Simulation summary

Sn<sub>5</sub>CaBa<sub>4</sub>O<sub>15</sub> (No. 123) was studied in HSE06@PBE, where its theoretical E<sub>g</sub> equals 2.6 eV. ordered Ni<sub>2</sub>Ge<sub>0.5</sub>Si<sub>0.5</sub> (No. 187) (under 12 GPa) was studied in PBE, where its relative change in volume ΔV/V<sub>0</sub> equals -5.447 %. Within BLYP, Ta<sub>2</sub>ScLaO<sub>8</sub> (No. 8) (uniaxial strain ε = -2% along [100]) is found to have a theoretical E<sub>g</sub> (direct) of 3.690 eV. Within PBE+U, Cu5CoSbO6 (Cc) is found to have a ΔH<sub>f</sub> of -1.1 eV/atom. A two-dimensional crystal of Sb<sub>2</sub>AsPO<sub>8</sub> was studied in r²SCAN+D4, where its effective mass of electrons equals 1.03 mₑ. Hf<sub>2</sub>SrBaO<sub>6</sub> (No. 123) (sheared by +3.6% between the [110] and [001] axes) was studied in r2SCAN, where its mean nearest-neighbour distance equals 2.224 Å, its min. Hf–1NN distance equals 2.040 Å and its maximum first-shell bond length around hafnium equals 2.095 Å. Within PBEsol, AlCo (No. 166) (ε<sub>biax</sub> = +1% in the (0001) plane) is found to have an out-of-plane strain ε<sub>⊥</sub> for the (0001) orientation of -0.540 %. In3ScO6 (R3) was studied in PBE, where its V/N equals 13 A^3/atom. Within GFN1-xTB (tight binding), PdCo<sub>3</sub>Si<sub>4</sub> (No. 146) is found to have a lowest q = 0 optical phonon frequency ν<sub>opt</sub> (minus sign if imaginary) of 121.1 1/cm. Al<sub>2</sub>B<sub>2</sub>N<sub>3</sub>Sb (No. 8) was studied in PET-OMat-S (machine-learned potential), where its V/N equals 14 A^3/atom. ordered Si<sub>0.5</sub>Ge<sub>0.5</sub> (No. 164) was studied in PBE, where its B<sub>0</sub> equals 74 GPa. NiSr<sub>2</sub>Ge<sub>2</sub>Si (No. 70) was studied in PBE, where its net magnetization equals 0.0 μB per atom. WMoSSe3 (P3m1) (-1.5% biaxial strain in the (0001) plane) was studied in HSE06@PBE, where its theoretical E<sub>g</sub> equals 0.9 eV. Within r²SCAN+D3(BJ), Mo<sub>2</sub>WTaS<sub>8</sub> (No. 44) (ε<sub>biax</sub> = +2.4% in the (010) plane) is found to have an average DOS within approximately ±0.4 eV of the Fermi level of 0.192 states/eV per atom, a strain energy per atom of 18.22 meV per atom and a mean in-plane stress σ<sub>∥</sub> (positive = tensile) of 6.403 GPa. BiHg<sub>2</sub>Cl (No. 160) was studied in PBE+D4, where its theoretical E<sub>g</sub> equals 0.0 eV. SbAlSe<sub>2</sub>Te (No. 160) was studied in PET-OMAD-S+D3(BJ) (machine-learned potential), where its lowest q = 0 optical phonon frequency ν<sub>opt</sub> (minus sign if imaginary) equals 54.97 1/cm. CoMnP (No. 62) (biaxially strained by -1.5% in the (100) plane, cell otherwise fixed) was studied in PET-OMat-S (machine-learned potential), where its strain energy per atom equals 7.493 meV per atom and its mean in-plane stress σ<sub>∥</sub> (positive = tensile) equals -7.270 GPa. When Rh2EuAs2 (I4/mmm) is measured, a = 4.067, c = 11.319 Å (single crystal, single-crystal X-ray diffraction). Rh2EuAs2 (No. 139) was studied in PBE, where its density ρ equals 8.803 g/cm3, its mean nearest-neighbour distance equals 2.625 Å, its lattice parameter a equals 4.063 Å, its length of lattice vector c equals 11.60 Å and its ⟨d<sub>NN</sub>⟩ (Rh site, 4-fold coordination) equals 2.472 Å. 1T-TaS<sub>2</sub> was studied in PBE+D3(BJ), where its average DOS within approximately ±0.2 eV of the Fermi level equals 0.462 states/eV per atom, its Fermi-surface average of v<sub>F</sub> equals 5.633 10⁵ m/s and its relative energy vs. the 2H polytype equals 18.32 meV per atom. Within PBEsol, NiCoTiSi<sub>6</sub> (No. 44) is found to have a V/N of 14 A^3/atom. Within PBE, Co<sub>7</sub>GeSi (No. 156) (under 6 GPa) is found to have a net magnetization of 0.9 μB per atom. Pd4SiGe (P-6m2) was studied in revPBE, where its theoretical E<sub>g</sub> equals 0.0 eV. wurtzite SiC (initially wurtzite) was studied in WC (remark: doubtful: it includes the strain energy of another functional's geometry), where its relative energy vs. the P63mc polymorph equals 3.34 meV per atom. Sn<sub>2</sub>PbCaO<sub>6</sub> (No. 25) (under 2.5 GPa) was studied in PBE, where its V/N equals 14 A^3/atom. ordered InP<sub>0.5</sub>As<sub>0.5</sub> (No. 160) (ε<sub>biax</sub> = +1.2% in the (0001) plane) was studied in PBE+D3(BJ), where its strain energy per atom equals 2.906 meV per atom and its mean in-plane stress σ<sub>∥</sub> (positive = tensile) equals 1.385 GPa. Within MACE-MPA-0 (machine-learned potential), ordered Sn<sub>0.2</sub>Si<sub>0.8</sub>C (No. 119) (ε<sub>biax</sub> = +0.75% in the (001) plane) is found to have a V/N of 12 A^3/atom. Cr<sub>2</sub>CuAgO<sub>4</sub> (No. 12) (sheared by +6.75% between the [100] and [010] axes) was studied in SevenNet-l3i5+D3(BJ) (machine-learned potential), where its strain energy per atom equals 3.162 meV per atom and its shear stress component equals 1.307 GPa. SnZnO<sub>2</sub> (No. 99) was studied in PBE+D3(BJ), where its density ρ equals 5.332 g/cm3, its mean nearest-neighbour distance equals 2.072 Å, its lattice parameter a equals 3.884 Å, its length of lattice vector c equals 4.461 Å and its ⟨d<sub>NN</sub>⟩ (Zn site, 4-fold coordination) equals 2.018 Å. ordered Hf<sub>0.25</sub>Zr<sub>0.75</sub>O<sub>2</sub> (No. 38) (uniaxial strain ε = -4.5% along [001]) was studied in PET-MAD-S 1.6 (machine-learned potential), where its V/N equals 11 A^3/atom. A nanosheet of ReVS4 (-2% equibiaxial in-plane strain) was studied in LDA (VWN) (remark: doubtful), where its effective mass of electrons equals 0.63 mₑ. Within PBE0@PBE, Cd<sub>3</sub>Mg<sub>2</sub>SeTe<sub>4</sub> (No. 8) (under uniaxial strain of +3% in the [010] direction, other dimensions fixed) is found to have a theoretical E<sub>g</sub> (direct) of 2.403 eV. TaZrSi<sub>2</sub> (No. 166) was studied in LDA, where its V/N equals 17 A^3/atom.